Compound  Space group  Case  measured  Functional  Remark  Result
BiSbO₄  Cmmm  +1.6% strain applied along the [010] axis  -  GW (G0W0 from PBE)  -  computed band gap Eg 1.76 eV
GaSe  -  sheet  -  LDA  -  average two-dimensional elastic modulus E2D 74.59 N/m
3C-SiC  -  (001) in-plane biaxial strain of +1%  unstrained SiC (F-43m): volume = 10.35 Å³/atom (diffraction)  non-SCC DFTB (tight binding)  -  V/N 10.7 Å³/atom
BiAlO3  R-3c  -  -  r²SCAN  -  hole conductivity effective mass (directional harmonic mean) 1.043 m_0
epsilon-FeSi  -  -  -  GGA-PBEsol  -  V/N 10.7 Å³/atom
lanthanum scandium aluminum oxide (La₂ScAlO₆)  P4/mmm  -  -  GGA-PBE  -  hole conductivity effective mass (directional harmonic mean) 0.762 m_0
intermetallic BaRhAgIn₂  I4mm  -  -  SevenNet-0 (machine-learned potential)  doubtful: it relaxed to a cell whose proportions differ from the given one's by over 8%  bulk modulus 52 GPa
Bi₂Te₂Se  -  two-dimensional crystal, biaxially strained in plane by +0.75%  -  PBE+D3  -  ionization potential (IP) 5.41 eV
Sn₂GeSi₅  Cm  -2% strain applied along the [100] axis  -  MACE-MPA-0 (machine-learned potential)  -  V/N 23.9 Å³/atom
indium sulfide (InS)  -  two-dimensional crystal  -  PET-MAD-S 1.6 (machine-learned potential)  -  min. optical phonon freq. at Γ (imag. as negative) 38.98 cm^-1
molybdenum aluminum selenide (Mo₄AlSe₈)  F4̄3m  -  -  GGA-PBE  -  heat of formation -0.63 eV atom⁻¹
Ga₄Te₂SeS  P3m1  -  -  LDA  -  min. optical phonon freq. at Γ (imag. as negative) 23.61 cm^-1